Calculated properties

crystal	space group	system	functional	remark	E_form [eV/atom]	measured
chalcopyrite zinc germanium arsenide	I-42d	-	HSEsol	-	-0.2	formation enthalpy = -73.2 kJ/mol
L21 Ru2HfSn	-	-	MACE-MPA-0 (a learned potential that was trained on PBE), at its own relaxed structure and not DFT's	-	-0.6	-
α-BeH2	Ibam	-	vdW-DF2	-	-0.3	BeH2 (phase not stated): formation enthalpy = -0.0665 eV/atom (298.15 K)
zirconium tetrachloride	P2/c	-	rVV10	-	-2.0	formation enthalpy = -980.5 kJ/mol (single crystal, 298 K)
spinel mercury indium sulfide	-	-	DFT (PBEsol)	-	-0.5	-
FeAl	Pm-3m	-	revPBE	-	-0.3	formation enthalpy = -50 kJ/mol (thermochemical measurement)
Mg2GeSe4	Pnma	-	r2SCAN+D4	-	-1.0	-
NbFeSb	F-43m	-	vdW-DF2	-	-0.2	-
Na2CdSnS4	C2	-	r2SCAN+rVV10, corrected for spin-orbit coupling	-	-0.9	-
sodium trititanate	P21/m	-	revTPSS	-	-2.8	formation enthalpy = -850 kcal/mol (298 K)
K2Si2O5	Cc	-	PET-MAD (a learned potential that was trained on r2SCAN), at its own relaxed structure and not DFT's	-	-2.7	formation enthalpy = -2508.7 kJ/mol (monoclinic, 298 K)
Li2ZnGe	F-43m	-	MS2	-	-0.3	-
CuHg(SeO3)2	P21/c	-	HSEsol	-	-0.7	-
spinel cadmium chromium selenide	Fd-3m	-	optB86b-vdW	-	-0.5	-
stibiocolumbite (NbSbO4)	-	-	r2SCAN+rVV10	-	-2.4	-
MgTe2O5	Pbcn	-	hybrid DFT (HSE06)	-	-1.5	-
pyrochlore ytterbium titanate	-	-	revTPSS	-	-3.2	-
Nd4InSbS9	P43212	-	r2SCAN+D3	-	-1.8	-
thallium(I) telluride	C2/c	-	PET-OMATPES (a learned potential that was trained on r2SCAN), at its own relaxed structure and not DFT's	-	-0.4	formation enthalpy = -92 kJ/mol (298 K)
SmPd2Al3	P6/mmm	-	vdW-DF-cx	-	-0.9	-
chalcopyrite zinc tin phosphide	-	-	DFT (r2SCAN)	-	-0.3	formation enthalpy = -86.6 kJ/mol
Cr3Si-type Mo3Al	-	at the r²SCAN equilibrium geometry	RPA	-	-0.2	-
erbium disilicide	P6/mmm	-	vdW-DF-cx	-	-0.6	-
Rb4Ge(P2Se6)2	Pca21	-	revPBE	it relaxed far from the starting structure	-0.5	-